DFT results

CsLu7Se11 (space group Cmce) by DFT-PBEsol → calculated bandgap 1.28 eV
Be3Al2Si6O18 (space group P6/mcc) by SCAN → calculated bandgap 6.11 eV [experiment: band gap 8.9 eV (single crystal, 300 K, estimate from VUV reflection and luminescence excitation spectra)]
defect chalcopyrite HgIn<sub>2</sub>Te<sub>4</sub>, after r2SCAN+rVV10 structural relaxation by G0W0 from r²SCAN → calculated bandgap 1.48 eV [experiment: band gap 0.86 eV (defect chalcopyrite (uncertain), 298 K)]
rock salt CaS by BEEF-vdW → calculated bandgap 2.63 eV [experiment: band gap 4.43 eV (NaCl type, single crystal, 2 K, indirect, X conduction band to Γ valence band)]
rock salt TbN by vdW-DF2 (remark: 4f levels left out) → calculated bandgap 0.26 eV
iridarsenite (IrAs<sub>2</sub>) by r²SCAN-L → calculated bandgap 0.76 eV [experiment: optical gap 1.0 eV (arsenopyrite type, powder, 298 K, approximate value, diffuse reflectance)]
δ-CsSnI<sub>3</sub> by B3LYP → calculated bandgap 3.24 eV
wurtz-kesterite Li<sub>2</sub>ZnSnSe<sub>4</sub>, at the r²SCAN equilibrium geometry by r²SCAN0 → calculated bandgap 3.48 eV [experiment: band gap 2.0 eV (monoclinic)]
K2ReH9 (space group P-62m), on the r2SCAN structure by LC-ωPBE → calculated bandgap 11.79 eV
NaCl-type LiH by HSE06+D3 → calculated bandgap 3.88 eV
GdScS<sub>3</sub> (space group Pnma) by r²SCAN0 → calculated bandgap 3.77 eV [experiment: band gap 2.1 eV (optical band gap)]
BaZnF<sub>4</sub> (space group Cmc2<sub>1</sub>) by RPBE → calculated bandgap 4.65 eV
ScSI (space group Pmmn) by HSEsol → calculated bandgap 2.64 eV
ZnSc2S4 (space group Fd-3m) by PBE0 → calculated bandgap 2.26 eV [experiment: band gap 2.1 eV (spinel)]
Cs<sub>2</sub>SnI<sub>6</sub> double perovskite, after r2SCAN+rVV10 structural relaxation by B3LYP → calculated bandgap 1.08 eV
tetragonal PbTiO<sub>3</sub> (space group P4mm), at the r²SCAN equilibrium geometry by an optimally tuned hybrid with spin-orbit coupling → calculated bandgap 3.18 eV
tetragonal perovskite BaTiO<sub>3</sub> by PBE0 → calculated bandgap 4.11 eV [experiment: band gap 3.3 eV (perovskite, approximate)]
γ-Si<sub>3</sub>N<sub>4</sub> (space group Fd-3m), at the r²SCAN equilibrium geometry by PBE0 → calculated bandgap 5.50 eV [experiment: band gap 4.8 eV (c (cubic))]
BeBr2 (space group Ibam) by hybrid DFT (HSE06) → calculated bandgap 6.41 eV
alpha-Cd<sub>3</sub>P<sub>2</sub> (space group P4<sub>2</sub>/nmc), at the r²SCAN equilibrium geometry by G0W0 from r²SCAN → calculated bandgap 0.44 eV [experiment: band gap 0.55 eV (bulk)]
Zn2GeO4 (space group R-3), on the r2SCAN structure by DD-RSH-CAM with spin-orbit coupling → calculated bandgap 6.22 eV [experiment: band gap 4.6 eV (willemite)]
CsBa<sub>2</sub>SnS<sub>4</sub>Cl (space group P2<sub>1</sub>/c), after r2SCAN+rVV10 structural relaxation by G0W0 from r²SCAN, plus r²SCAN's shift by spin-orbit coupling → calculated bandgap 4.49 eV [experiment: CsBa2SnS4Cl (α, monoclinic): band gap 2.6 eV]
zircon-type LuPO<sub>4</sub> (space group I4<sub>1</sub>/amd) by vdW-DF-cx → calculated bandgap 6.05 eV [experiment: optical gap 8.6 eV (host exciton creation energy)]
LuCd<sub>4</sub>O(BO<sub>3</sub>)<sub>3</sub> (space group Cm) by r²SCANh → calculated bandgap 3.53 eV